{"formula": "intermetallic SrMg₂Bi₂", "sg": "P3̄m1, #164", "xc": "MACE-MPA-0 (machine-learned potential)", "ΔH_f [eV per atom]": -0.59}
{"formula": "intermetallic BaSrMg₄Bi₄", "sg": "P3̄m1, #164", "case": "1:1 superlattice", "xc": "DFT-LDA", "remark": "doubtful: it includes the strain energy of another functional's geometry", "ΔH_f [eV per atom]": -0.66}
{"formula": "MgPtTlSi", "sg": "P63mc", "xc": "LAK", "remark": "doubtful: it includes the strain energy of another functional's geometry", "ΔH_f [eV per atom]": -0.31}
{"formula": "SnGe₃TeSe₂S", "sg": "Pm, #6", "case": "3:3 superlattice", "xc": "SCAN", "remark": "doubtful: it includes the strain energy of another functional's geometry", "ΔH_f [eV per atom]": -0.18}
{"formula": "BiSbSe₃", "case": "2D sheet", "xc": "vdW-DF-C09", "ΔH_f [eV per atom]": -0.28}
{"formula": "Al₄P₂AsSb", "sg": "I4̄, #82", "xc": "r2SCAN meta-GGA", "remark": "doubtful: it includes the strain energy of another functional's geometry", "ΔH_f [eV per atom]": -0.56}
{"formula": "Cd₂Sn₂SSe₂Te", "sg": "Pmm2, #25", "case": "2:2 superlattice", "xc": "MACE-MPA-0 (machine-learned potential)", "ΔH_f [eV per atom]": -0.41}
{"formula": "germanium disulphide", "sg": "Ibam, #72", "xc": "MACE-MPA-0+D3(BJ) (machine-learned potential)", "ΔH_f [eV per atom]": -0.39, "expt.": "GeS2 (phase not stated): formation enthalpy -125.4 kJ/mol, or -0.4332 eV/atom (298 K)"}
{"formula": "Fe2PtNi", "sg": "P4/mmm", "xc": "GGA-PBEsol", "ΔH_f [eV per atom]": -0.16}
{"formula": "Al₂Ga₂P₃As", "sg": "Amm2, #38", "case": "1:1 superlattice", "xc": "AM05", "remark": "doubtful: it includes the strain energy of another functional's geometry", "ΔH_f [eV per atom]": -0.44}
{"formula": "intermetallic CoNiAl₂", "sg": "P4/mmm, #123", "xc": "GGA-PBEsol", "ΔH_f [eV per atom]": -0.64}
{"formula": "AgAlSeS", "sg": "P4̄, #81", "case": "2:2 superlattice", "xc": "PET-OMAD-S (machine-learned potential)", "ΔH_f [eV per atom]": -0.66}
{"formula": "Ta2Nb2Si3Ge", "sg": "Pm", "xc": "r2SCAN meta-GGA", "remark": "doubtful: it includes the strain energy of another functional's geometry", "ΔH_f [eV per atom]": -0.26}
{"formula": "vanadium chromium molybdenum nitride (VCrMo₂N₄)", "sg": "P3̄m1, #164", "case": "2:2 superlattice", "xc": "DFT-LDA", "remark": "doubtful: it includes the strain energy of another functional's geometry", "ΔH_f [eV per atom]": -1.01}
{"formula": "PtNiSi", "sg": "F-43m", "xc": "rSCAN", "ΔH_f [eV per atom]": -0.61}
{"formula": "ZrSnSe2S2", "sg": "Pm", "case": "1 + 1 superlattice", "xc": "PBE+D3(BJ)", "ΔH_f [eV per atom]": -0.91}
{"formula": "ordered GeS₀.₅Te₀.₅", "sg": "Pmc2₁, #26", "xc": "r2SCAN meta-GGA", "remark": "doubtful: it includes the strain energy of another functional's geometry", "ΔH_f [eV per atom]": -0.08}
{"formula": "indium(II) selenide", "case": "2D sheet", "xc": "PET-MAD-S 1.6+D3(BJ) (machine-learned potential)", "ΔH_f [eV per atom]": -0.61}
{"formula": "potassium lithium niobium oxide (KLiNb₂O₆)", "sg": "R3, #146", "xc": "GGA-PBE", "remark": "doubtful: it includes the strain energy of another functional's geometry", "ΔH_f [eV per atom]": -2.52}
{"formula": "yttrium aluminum gallium nitride (Y₂AlGaN₄)", "sg": "P3m1, #156", "case": "1:1 superlattice", "xc": "GGA-PBEsol", "ΔH_f [eV per atom]": -1.09}
{"formula": "ZrNbCN", "sg": "P4mm, #99", "case": "4:4 superlattice", "xc": "GGA-PBE", "remark": "doubtful: it includes the strain energy of another functional's geometry", "ΔH_f [eV per atom]": -1.11}
{"formula": "ordered CdTe₀.₅Se₀.₅", "sg": "C2/m, #12", "xc": "GGA-PBE", "ΔH_f [eV per atom]": -0.37}
{"formula": "hafnium zirconium molybdenum nitride (HfZrMo₂N₄)", "sg": "P6̄m2, #187", "case": "2:2 superlattice", "xc": "PET-MAD-S 1.6 (machine-learned potential)", "ΔH_f [eV per atom]": -1.05}
{"formula": "sodium copper indium iodide (NaCuIn₂I₈)", "sg": "P3m1, #156", "case": "2:2 superlattice", "xc": "PBE+D3(BJ)", "ΔH_f [eV per atom]": -0.67}
{"formula": "paraelectric lithium metaniobate", "sg": "R3̄c, #167", "xc": "SevenNet-0 (machine-learned potential)", "ΔH_f [eV per atom]": -2.48, "expt.": "LiNbO3 (R3c): formation enthalpy -1338 kJ/mol, or -2.774 eV/atom"}
{"formula": "CoCuAs2P2", "sg": "P-1", "case": "2 + 2 superlattice", "xc": "MACE-MPA-0 (machine-learned potential)", "ΔH_f [eV per atom]": -0.12}
{"formula": "cadmium magnesium zinc selenide (CdMgZn₂Se₄)", "sg": "P4̄2m, #111", "xc": "PET-MAD-S 1.6 (machine-learned potential)", "ΔH_f [eV per atom]": -0.98}
{"formula": "yttrium monoaluminate", "sg": "R3̄c, #167", "xc": "GGA-PBEsol", "ΔH_f [eV per atom]": -3.45, "expt.": "YAlO3 (perovskite, Pnma): formation enthalpy -1813.4 kJ/mol (298 K)"}
{"formula": "ordered Hg₀.₅Zn₀.₅S", "sg": "R3m, #160", "xc": "MACE-MPA-0 (machine-learned potential)", "ΔH_f [eV per atom]": -0.44}
{"formula": "ordered Pt₃Sb₀.₅As₀.₅", "sg": "I4mm, #107", "case": "1:1 superlattice", "xc": "vdW-DF-C09", "remark": "doubtful: it includes the strain energy of another functional's geometry", "ΔH_f [eV per atom]": -0.04}
{"formula": "Y₂Nb₂N₄SeS", "sg": "P3m1, #156", "case": "2:2 superlattice", "xc": "r2SCAN meta-GGA", "remark": "doubtful: it includes the strain energy of another functional's geometry", "ΔH_f [eV per atom]": -1.59}
{"formula": "hexagonal cesium cadmium tribromide", "xc": "PET-MAD-S 1.6+D3(BJ) (machine-learned potential)", "ΔH_f [eV per atom]": -1.68, "expt.": "formation enthalpy -743 kJ/mol, or -1.54 eV/atom (powder, 298.1 K, solution calorimetry)"}